hexagonal MnS (P63/mmc) by GGA-PBE -> volume 16 Å³ per atom [measured: MnS (F-43m): volume 21.95 Å³/atom (diffraction)]
monoclinic Sn3Ge5 (Pm), under an applied pressure of 2 GPa by vdW-DF-cx -> volume 27 Å³ per atom
monoclinic Mn2PBr (Cm), ε = +2% along [100], all other strain components zero by GGA-PBE -> net moment 0.0 μB per atom
AlB2N3 (C2/m), at 1 GPa by DFT-LDA -> calculated smallest direct gap 2.792 eV
monoclinic Bi2ScFeO6 (Cm) by MACE-MPA-0 (machine-learned potential) (remark: without LO-TO splitting) -> top optical phonon 614 cm⁻¹
SrCaRu2O6 (Amm2), +0.8% uniaxial strain along [001] by AM05 -> density of states within about 0.2 eV of the Fermi level 0.685 states/eV per atom
A15 V3Si (Pm-3n) by GGA-PBEsol -> volume 13 Å³ per atom [measured: volume 13.15 Å³/atom (diffraction)]
InGa3Al2N6 (Cm), +2% uniaxial strain along [010] by PET-OMAD-S+D3(BJ) (machine-learned potential) -> energy relative to the unstrained cell 3.510 meV/atom, uniaxial stress, positive in tension 4.888 GPa
hexagonal Ta3CrC2 (P63/mmc) by GGA-PBEsol -> volume 12 Å³ per atom
monoclinic Sn3Ge3N8 (C2), +1% uniaxial deformation along [100] by GGA-PBE -> mean electron mass 0.11 electron masses
trigonal Na2LiF3 (P-3m1), (0001) in-plane biaxial strain of +2% by GW (G₀W₀@PBE) -> calculated smallest direct gap 10.61 eV
rhombohedral CdSnO3 (R32) by r²SCAN+D3(BJ) (remark: doubtful: it includes the strain energy of another functional's geometry) -> energy of formation -1.7 eV per atom
half-Heusler ScNiBi by PBEsol+U -> calculated band gap 0.0 eV
ZrTiS2Se2, 2D sheet, +0.5% uniaxial strain along the shortest lattice vector by GGA-PBEsol -> calculated band gap 0.0 eV
tetragonal IrAl2 (P4/mmm) by MACE-MPA-0 (machine-learned potential) -> shear modulus (Hill average) 75.35 GPa, Young's modulus (Hill average) 195.7 GPa, elastic constant C11 308.2 GPa, elastic constant C12 71.91 GPa, elastic constant C13 79.69 GPa, elastic constant C33 389.0 GPa
B5N3As2 (R3m) by DFT-LDA -> density of states within about 0.2 eV of the Fermi level 0.081 states/eV per atom
tetragonal Co2HfGa2 (I4/mmm) by DFT-LDA -> density of states within about 0.2 eV of the Fermi level 0.543 states/eV per atom
tetragonal Cs2KCrF7 (P4/mbm) by r²SCAN -> calculated gap between filled and empty bands at the mesh's k-points, which can be wider than the band gap (0 if under 0.1 eV) 0.38 eV
rhombohedral MnGeO3 (R3c), under an applied pressure of 5 GPa by PET-OMat-S (machine-learned potential) (remark: not the ground state) -> volume 10 Å³ per atom [measured: MnGeO3 (Pbca) at ambient pressure: volume 12.20 Å³/atom (diffraction)]
orthorhombic Zn5SSe2Te2 (Imm2) by PET-OMAD-S+D3(BJ) (machine-learned potential) -> bulk modulus 64 GPa
tetragonal KNa2CuO2 (I4mm) by MACE-MPA-0 (machine-learned potential) -> shear modulus (Hill average) 7.86 GPa, Young's modulus (Hill average) 22.05 GPa, elastic constant C11 69.07 GPa, elastic constant C12 16.34 GPa, elastic constant C13 29.47 GPa, elastic constant C33 52.56 GPa
trigonal MgZn2O3 (P3m1) by DFT-LDA -> volume 12 Å³ per atom
orthorhombic MgCd2Zn2Te5 (Imm2), (001) in-plane biaxial strain of -2% by PET-OMAD-S (machine-learned potential) -> volume 31 Å³ per atom
rhombohedral In2S3 (R-3m), (0001) in-plane biaxial strain of +0.75% by DFT-LDA -> energy relative to the unstrained cell 1.115 meV/atom, mean in-plane stress, positive in tension 1.111 GPa
orthorhombic IrMoO5 (Amm2), (001) in-plane biaxial strain of +1.6% by GGA-PBEsol -> volume 13 Å³ per atom
rhombohedral CuCoOSe (R3m) by PET-MAD-S 1.6 (machine-learned potential) (remark: without LO-TO splitting) -> top optical phonon 660 cm⁻¹
rhombohedral Ba3AgVO6 (R-3c) by PBE+U -> volume 16 Å³ per atom
trigonal CdZnSe2 (P3m1) by DFT-LDA -> volume 25 Å³ per atom
tetragonal Zr2Fe by r²SCAN -> density of states within about 0.2 eV of the Fermi level 0.871 states/eV per atom
orthorhombic KScHf2O6 (Amm2) by r²SCAN -> longest distance from O to its first shell of neighbours 2.230 Å
K5MnO4 (Pmn21) by PBE+U -> net moment 0.4 μB per atom
rhombohedral Zr2PtNiSn2 (R3m), -1.5% uniaxial deformation along [1-100] by GW (G₀W₀@PBE) -> calculated band gap 0.9 eV